Calculated properties

At the r2SCAN+U+rVV10 level, Tl2Ni(H2P2O7)2·2H2O (P-1) shows a bulk modulus K of 26 GPa.
According to r2SCAN, Ru5AuAl6 (Immm) has a bulk modulus K of 209 GPa.
According to r2SCAN, Mg2Pd8As (P4/mmm) has a bulk modulus K of 146 GPa.
According to r2SCAN, ScCoNiGa (F-43m) has a bulk modulus K of 137 GPa.
At the r2SCAN+U level, Sr2Cu2FeAlO7 (Ima2) shows a bulk modulus K of 121 GPa.
According to r2SCAN, ZrVIr (Imma) has a bulk modulus K of 217 GPa.
According to r2SCAN, Ni2CrSe4 (Imma) has a bulk modulus K of 73 GPa.
At the r2SCAN level, TiSn4O10 (P-1) shows a bulk modulus K of 212 GPa.
According to r2SCAN, CaYCuAs2 (P6_3mc) has a bulk modulus K of 72 GPa.
According to r2SCAN, Co2Ni3Ir (Cmmm) has a bulk modulus K of 233 GPa.
At the r2SCAN level, K2NiF4-type Sr2ZrO4 shows a bulk modulus K of 129 GPa.
According to r2SCAN+rVV10, C14H12N2O6Zn (C2/c) has a bulk modulus K of 29 GPa.
At the r2SCAN+rVV10 level, NpSe2Br2 (C2/m) shows a bulk modulus K of 17 GPa.
According to r2SCAN+rVV10, Bi2AsTe (R-3m) has a bulk modulus K of 62 GPa.
At the r2SCAN+rVV10 level, chalcopyrite CdGeAs2 (I-42d) shows a bulk modulus K of 64 GPa. Experimentally, CdGeAs2 (I-42d) has a bulk modulus of 69.7 GPa.
At the r2SCAN+rVV10 level, Sn4GeTe5 (R-3m) shows a bulk modulus K of 48 GPa. Experiment gives Sn0.8Ge0.2Te (alloy, Fm-3m) a bulk modulus of 36.89 GPa (diamond-anvil synchrotron X-ray diffraction at room temperature).
At the r2SCAN+rVV10 level, C14H11N3O2 (P-1) shows a bulk modulus K of 10 GPa.
According to r2SCAN, Pd5Au (Cmmm) has a bulk modulus K of 177 GPa.
According to r2SCAN, TiIrBi (F-43m) has a bulk modulus K of 151 GPa.
According to r2SCAN+rVV10, Y3Ag3TiSe8 (R-3m) has a bulk modulus K of 59 GPa.
At the r2SCAN level, LaRhAg2 (I4/mmm) shows a bulk modulus K of 96 GPa.
At the r2SCAN+rVV10 level, C27H20Br2O3 (P1) shows a bulk modulus K of 12 GPa.
According to r2SCAN, Ti3TaC2As2 (P3m1) has a bulk modulus K of 192 GPa.
At the r2SCAN level, Hf3Rh4Cu (Pmmm) shows a bulk modulus K of 199 GPa.